Computed values

Within GGA-PBE, trigonal Hf5ZrN6 (No. 157) is found to have a D(E) averaged from about 0.4 eV below to about 0.4 eV above EF of 0.250 states/eV per atom.
Within GGA-PBE, a neutral Cl vacancy (V_Cl) (4-fold site) in orthorhombic KSn2Cl5 (No. 69) (32-atom host supercell) (remark: doubtful: the cell's symmetry or starting geometry may have kept it from a lower structure) is found to have a calculated largest energy gap near the Fermi level of 2.803 eV and a calculated HOMO-LUMO energy gap ΔEHL of 0.000 eV.
Within rev-vdW-DF2, NbW2S4Se2 (Cm) (remark: doubtful: it includes the strain energy of another functional's geometry) is found to have a formation energy from the elements of -0.92 eV per atom.
La3LuN4 (Pm-3m) was studied in DFT-LDA, where its mass per unit volume equals 8.102 g/cm3, its mean nearest-neighbor separation equals 2.551 Å, its lattice parameter a equals 5.101 Å, its average bond length from Lu to its 6 closest atoms equals 2.551 Å and its average bond length from La to its 6 closest atoms equals 2.551 Å.
In the lab, SiO2 (amorphous) shows an electron affinity of 0.9 eV (298 K). Within HSE06@PBE, the (0001) surface of low quartz (silica) (12.7 Å slab) is found to have an electron affinity (EA) of 3.93 eV.
Experiment gives YTaO4 (P2/c) an optical gap of 5.1 eV (at an unstated temperature, from absorption and luminescence, on a powder). M'-yttrium tantalate (No. 13) was studied in r2SCAN0, where its calculated band gap equals 6.76 eV.
Within PET-OMat-S+D3(BJ) (machine-learned potential), a Sn atom occupying a Sb lattice site (Sn_Sb) in rhombohedral antimony telluride (No. 166) (doped at 1 in 14, biaxially strained by -1% in the (0001) plane) is found to have a substitutional energy of -0.47 eV.
Within r²SCAN, BaSrHfTiO6 (Pmmm) (remark: doubtful: it includes the strain energy of another functional's geometry) is found to have an enthalpy of mixing ΔH_mix from the P4/mmm end members BaSrTi2O6 and BaSrHf2O6 of 9.694 meV/atom.
Within GGA-PBEsol, a Sn atom occupying a Ga lattice site (Sn_Ga) in rhombohedral GaBAs2 (No. 160) (1-in-7 replacement) is found to have a substitutional energy of 1.61 eV.
A neutral C vacancy (Vac_C) in trigonal CV2 (No. 164) (V-rich environment, 27 atoms per supercell) was studied in WC (remark: doubtful: it includes the strain energy of another functional's geometry), where its defect formation enthalpy ΔHf equals 1.01 eV.
Within GGA-PBEsol, a neutral C interstitial (C_i) in rhombohedral AuCrS2 (No. 166) (32-atom host supercell) is found to have a net spin magnetic moment per cell of 2 Bohr magnetons and a largest on-site spin moment of 2.529 Bohr magnetons.
Within LDA (VWN), the (110) surface of tetragonal ordered Hf0.5Zr0.5C (No. 123) (4.7 Å slab) (remark: doubtful: it includes the strain energy of another functional's geometry) is found to have a surface energy per unit area of 2.12 J/m2.
monoclinic In6Te4SeS (No. 8) was studied in PBE+D3(BJ), where its average bond length from Se to its 3 closest atoms equals 2.747 Å and its average bond length from Te to its 3 closest atoms equals 2.888 Å.
Within GGA-PBE, the (10-10) surface of NiAs-type vanadium phosphide (13.6 Å slab) is found to have a D(E) averaged from about 0.2 eV below to about 0.2 eV above EF of 0.864 states/eV per atom.
A neutral Se interstitial (Se_i) in tetragonal ordered CdSe0.5Te0.5 (No. 115) (referenced to the elemental phases, 32 atoms per supercell, biaxial ε∥ = +2% in (001)) was studied in PBE+D3(BJ) (remark: doubtful: it includes the strain energy of another functional's geometry), where its defect formation enthalpy ΔHf equals 0.95 eV.
Within r²SCAN, Mg2Cd2HgSe5 (C2) is found to have a reciprocal of the direction-averaged inverse hole effective mass of 0.407 m0.
Within PET-MAD-S 1.6 (machine-learned potential), the (100) surface of monoclinic ordered Sc0.6In0.4N (No. 12) (18.4 Å slab) is found to have a surface energy per unit area of 2.60 J/m2.
Within r2SCAN+rVV10, a Co atom occupying a Ni lattice site (Co_Ni) (site 1 of 2) in monoclinic TiPtNi2Si4 (No. 6) (1-in-8 replacement) is found to have a D(E) averaged from about 0.4 eV below to about 0.4 eV above EF of 0.509 states/eV per atom.
orthorhombic ordered Hf1.5Ti0.5N (No. 38) was studied in GGA-PBEsol, where its calculated band gap equals 0.00 eV.
The (010) surface of Li4SiGeO6 (Cm) (14.2 Å film) was studied in WC (remark: doubtful: it includes the strain energy of another functional's geometry), where its surface energy per unit area equals 0.71 J/m2.
Within GGA-PBEsol, Zn2SSe (P-4m2) is found to have a lattice parameter a of 3.883 Å and a cell parameter along the c axis of 5.490 Å.
orthorhombic PdPt3Si4 (No. 38) was studied in GGA-PBEsol, where its D(E) averaged from about 0.4 eV below to about 0.4 eV above EF equals 0.171 states/eV per atom.
Experimentally, Ga2O3 (C2/m) has a volume of 10.44 Å³/atom (273 K, diffraction). Within GGA-PBE, α-gallium oxide (No. 167) is found to have a mean atomic volume of 10.2 Å³ per atom.
A neutral Sn vacancy (V_Sn) in rhombohedral ordered Sn0.125Ge0.25Si0.625 (No. 160) (32-atom host supercell) was studied in r²SCAN (remark: doubtful: the moment doesn't fit the electron count, so bands are partly filled on this k-mesh), where its calculated HOMO-LUMO energy gap ΔEHL equals 0.000 eV.
Within GGA-PBEsol, monoclinic Sc2In2AlGaN6 (No. 6) (remark: doubtful: it includes the strain energy of another functional's geometry) is found to have a formation energy from the elements of -1.02 eV per atom.
monoclinic HfZr2Ti3N6 (No. 12) was studied in SevenNet-0 (machine-learned potential), where its lowest zone-center optical phonon frequency (negative if imaginary) equals 108.1 cm⁻¹.
orthorhombic ordered In0.5Ga0.5P0.5Sb0.5 (No. 25) was studied in PBEsol0 (remark: doubtful: it includes the strain energy of another functional's geometry), where its enthalpy of mixing ΔH_mix from the P-4m2 end members Ga2PSb and In2PSb equals 24.29 meV/atom.
trigonal Na3ClI2 (No. 164) was studied in PET-MAD-S 1.6 (machine-learned potential), where its formation energy from the elements equals -1.75 eV per atom.
Within GGA-PBEsol, a (001) film of Cu2Sb (about 12 Å thick, with Ge for the outermost Sb) is found to have a D(E) averaged from about 0.2 eV below to about 0.2 eV above EF of 0.309 states/eV per atom.
Experimentally, PdSi (Pnma) has a volume of 14.65 Å³/atom (diffraction). Within GGA-PBEsol, MnP-type palladium monosilicide (No. 62) is found to have a mean atomic volume of 14.5 Å³ per atom.
Within SCAN, a neutral In-on-Ga antisite (In_Ga) (site 1 of 2) in monoclinic ordered In0.4Ga0.4Al0.2P (No. 8) (30-atom cell, μi = μi(pure element)) (remark: doubtful: it includes the strain energy of another functional's geometry) is found to have a defect formation enthalpy ΔHf of 0.18 eV.
Within GGA-PBE, the (010) surface of orthorhombic ordered Sn0.5Ge0.5O2 (No. 65) (9.8 Å slab) is found to have an electron affinity (EA) of 6.17 eV.